{"formula": "B1 lead monotelluride", "observed": "band gap = 0.3 eV (approximate)", "xc": "PW91", "calculated Eg [eV]": 0.8}
{"formula": "PbGe(110) surface", "sg": "F-43m", "case": "18.2 Å film", "xc": "PBE", "workfunction [eV]": 4.3}
{"formula": "Ba2ZnO3", "sg": "C2/c", "observed": "a = 5.833, b = 11.376, c = 12.585 Å (cell quoted from Z. Anorg. Allg. Chem. 612, on the paper's own axes)", "xc": "PBEsol", "unit-cell parameter a [Å]": 5.807, "unit-cell edge length b [Å]": 11.28, "c-axis lattice parameter [Å]": 12.46, "mass density [g/cm^3]": 6.326, "average nearest-neighbor distance ⟨dNN⟩ [Å]": 2.196, "conventional-cell β [deg]": 93.51}
{"formula": "TaNbC2", "sg": "P-6m2", "case": "V substituting for Nb, 1 in 8", "xc": "r²SCAN+SOC", "remark": "doubtful: it includes the strain energy of another functional's geometry", "ΔE_sub [eV]": 0.3}
{"formula": "Ti2TaW3(11-20) surface", "sg": "P3m1", "case": "9.0 Å film", "xc": "PET-OMAD-S (machine-learned potential)", "E_surf [J/m2]": 2.7}
{"formula": "cinnabar mercury(II) telluride", "case": "iodine-on-tellurium substitution, 1 in 12", "xc": "r2SCAN", "unit-cell parameter a [Å]": 4.625, "c-axis lattice parameter [Å]": 10.57, "average nearest-neighbor distance at the 2-coordinate dopant site [Å]": 2.992, "ΔV/V (per-atom volumes) [%]": -0.627}
{"formula": "SrTiO3 (strontium titanium trioxide)", "sg": "Amm2", "case": "neutral titanium vacancy, 30-atom cell", "xc": "PBE", "mean outward NN displacement Δr around the defect [Å]": 0.123, "largest displacement magnitude among host-lattice atoms [Å]": 0.256}
{"formula": "MgZnGa3AlO8", "sg": "R3m", "xc": "SevenNet-l3i5+D3(BJ) (machine-learned potential)", "G_Hill [GPa]": 76.67, "aggregate Young's modulus Y (VRH) [GPa]": 200.9, "maximum zone-centre phonon frequency ω_max of the modelled cell [1/cm]": 682.2, "mixing enthalpy with respect to R-3m Zn2Ga3AlO8 and R-3m Mg2Ga3AlO8 [meV atom⁻¹]": -1.113, "Poisson's ratio from the Hill-averaged bulk and shear moduli": 0.310, "vL (polycrystal) [km/s]": 7.315}
{"formula": "AgInS2 (silver indium disulfide)", "sg": "R-3m", "case": "(11-20) surface, 5.7 Å film", "xc": "LDA", "electron affinity [eV]": 4.9}
{"formula": "InGaS3", "sg": "R3c", "xc": "PBE", "unit-cell parameter a [Å]": 6.444, "c-axis lattice parameter [Å]": 17.30, "mass density [g/cm^3]": 4.496, "average nearest-neighbor distance ⟨dNN⟩ [Å]": 2.455, "smallest interatomic separation [Å]": 2.425}
{"formula": "ThCo2As2(100) surface", "sg": "P4/nmm", "case": "6.2 Å film", "xc": "PBEsol", "average nearest-neighbor distance ⟨dNN⟩ [Å]": 2.421, "film thickness (nucleus to nucleus) [Å]": 4.640, "smallest interatomic separation [Å]": 2.242}
{"formula": "CdHgSeTe", "sg": "P3m1", "xc": "r2SCAN", "calculated HOMO-LUMO energy gap ΔEHL [eV]": 0.000}